Computed values

1. MgAu4Zn3 (Im-3m): r²SCAN calculated bandgap energy 0.00 eV
2. Li3VO4 (Pmn21): HSE06 calculated bandgap energy 5.75 eV [measured: optical gap = 3.87 eV (single crystal, UV-visible transmission edge)]
3. Ge$_{3}$Te$_{2}$Se (P3m1): r2SCANh calculated bandgap energy 0.77 eV
4. Al$_{4}$Be$_{6}$Si$_{8}$C$_{11}$N$_{4}$ (P3m1): DD-r2SCANH calculated bandgap energy 2.09 eV
5. SnBa$_{2}$SbN (R3m): rev-vdW-DF2 calculated bandgap energy 0.94 eV
6. MgSb2S4 (R-3m): HSE06 calculated bandgap energy 1.30 eV
7. MoW$_{3}$Hg$_{2}$Se$_{6}$S$_{2}$ (P$\bar{3}$m1): r2SCAN+rVV10 calculated bandgap energy 0.58 eV
8. Ru$_{4}$ThB$_{4}$ (I4$_{1}$/acd): r²SCAN calculated bandgap energy 0.00 eV